First-principles data

Q: What does GFN1-xTB (tight binding) give for 3R-MoSe2 (R3m) (-2% uniaxial strain along [0001]) (remark: doubtful: it relaxed to a cell whose proportions differ from the given one's by over 8%)?
A: The atomic volume is 19.8 A^3/atom.

In the lab, unstrained TiAu (Pm-3m) shows a volume of 17.23 Å³/atom (diffraction).
Task: estimate the BEEF-vdW result for B11 TiAu (-1% (001) biaxial strain).
Answer: atomic volume 17.3 A^3/atom

Q: What does MACE-MPA-0 (machine-learned potential) give for V₄N (Pm3̄m, no. 221)?
A: The atomic volume is 12.3 A^3/atom.

Q: What does HSE give for AuCo₂InSn₄ (P3̄m1, no. 164)?
A: The atomic volume is 20.1 A^3/atom.

Q: What does BEEF-vdW give for Sr2AgTl (P21/m)?
A: The atomic volume is 36.2 A^3/atom.

Q: What does GGA-PBEsol give for SrMgGe₄ (P6/mmm, no. 191)?
A: The atomic volume is 21.5 A^3/atom.

Task: estimate the vdW-DF2 result for Y₂RuNiGe₄ (Amm2, no. 38).
Answer: atomic volume 20.4 A^3/atom

Q: What does r²SCAN give for Ba₃Sc₂Cr₂As₂O₅ (I4/mmm, no. 139) (-3% (100) biaxial strain)?
A: The atomic volume is 17.4 A^3/atom.

Task: estimate the DFT-LDA result for Sr₃Ta₂TiO₉ (P3̄m1, no. 164) (-2.4% [112̄0] uniaxial strain).
Answer: atomic volume 12.2 A^3/atom

Task: estimate the AM05 result for Ca₃YNP₂ (Immm, no. 71).
Answer: atomic volume 21.8 A^3/atom

Q: What does HSE give for Y₂Ga₄ScAlN₈ (Amm2, no. 38) (-1% [001] uniaxial strain)?
A: The atomic volume is 13.0 A^3/atom.

Task: estimate the vdW-DF3-opt1 result for AuScTe₂ (I4̄2d, no. 122).
Answer: atomic volume 32.6 A^3/atom

Task: estimate the HSE result for Ti₅Co₂ (C2/c, no. 15) (5 GPa) (remark: doubtful: the cell's symmetry or starting geometry may have kept it from a lower structure).
Answer: atomic volume 14.6 A^3/atom

Task: estimate the GGA-PBEsol result for Sn₃Pb₃Se₅Te (P3m1, no. 156).
Answer: atomic volume 27.9 A^3/atom

Q: What does GGA-PBEsol give for LaFeSe3 (Pnma) (spins ferromagnetic)?
A: The atomic volume is 21.4 A^3/atom.

Q: What does PET-OMat-S (machine-learned potential) give for Ta₄MgC₂As (P6̄m2, no. 187)?
A: The atomic volume is 15.3 A^3/atom.